Compound, Symmetry, Case, Functional, Remark, Result, experiment
Mg3ZnO4, Cm, -, MACE-MPA-0 (machine-learned potential), -, ΔEf -2.47 eV per atom, -
Al2Cu3Ni3, "P-4m2, No. 115", -, DFT (PBEsol), -, unit-cell parameter a 3.653 Å; c 6.818 Å; mass density 7.677 g/cm3; average nearest-neighbor distance 2.481 Å; distance from nickel to the closest atom in its first coordination shell 2.464 Å; maximum first-shell bond length around nickel 2.583 Å, -
YLaH6O6, "P-6, No. 174", (0001) plane strained biaxially by -1.2%, DFT (r2SCAN), -, calculated minimum direct band gap 4.317 eV, -
VWZr2O8, "Cmmm, No. 65", -, DFT (PBEsol), -, mean density of states in a window of roughly ±0.4 eV centred on EF 0.490 states/eV per atom; spin polarization near EF 60.29 %; largest local magnetic moment (spin contribution) 1.682 μB, -
ordered Sb1.5As3.5Ga2, "R3m, No. 160", -, SCAN, doubtful: it includes the strain energy of another functional's geometry, ΔEf -0.10 eV per atom, -
ordered WSe0.25Te1.75, "Pm, No. 6", -, optB88-vdW, doubtful: it includes the strain energy of another functional's geometry, ΔEf -0.09 eV per atom, -
GaInSeTe, "P-6m2, No. 187", -, PBE+D3(BJ), -, cell volume per atom 29.7 Å^3/atom, -
ZrS2, "Pca2_1, No. 29", -, DFT (PBEsol), -, orientationally averaged effective hole mass (harmonic average) 0.364 m_0, -
WZrC, "P3m1, No. 156", -, DFT (PBE), without LO-TO splitting, ω_max(Γ) 608 cm⁻¹, -
ThRu2, Fd-3m, -, DFT (r2SCAN), -, mass density 12.96 g/cm3; average nearest-neighbor distance 2.854 Å; unit-cell parameter a 7.634 Å; mean Ru-site bond distance (CN = 6) 2.699 Å, a = 7.651 Å
HfSnO4, Cmmm, +3% shear strain between [010] and [001], GW (G0W0 from LDA), -, calculated minimum direct band gap 4.240 eV, -
FeNi, "R-3m, No. 166", -, DFT (PBEsol), -, mean density of states in a window of roughly ±0.2 eV centred on EF 0.914 states/eV per atom; spin polarization near EF -60.90 %; largest local magnetic moment (spin contribution) 2.530 μB, "FeNi (alloy, Fm-3m): ordered moment = 2.6 μB (for Fe, neutron diffuse scattering)"
CdPbSSe, "P6_3mc, No. 186", "ε_[0001] = -1.5%, uniaxial", DFT (PBE), -, "E_strained − E_unstrained 1.332 meV per atom; σ (uniaxial, tension positive) -0.884 GPa", -
PtSrSb, "P-6m2, No. 187", (0001) plane strained biaxially by +1.5%, DFT (PBE), -, mean density of states in a window of roughly ±0.2 eV centred on EF 0.498 states/eV per atom; avg. Fermi velocity vF 5.842 10⁵ m/s; average in-plane stress (tensile positive) 2.328 GPa, -
AlGaSc2O6, "Cm, No. 8", -, WC, -, calculated band gap 3.79 eV, -
Hf2NTe, "Pmm2, No. 25", -, SevenNet-l3i5 (machine-learned potential), doubtful: it relaxed to a cell whose proportions differ from the given one's by over 8%, cell volume per atom 18.0 Å^3/atom, -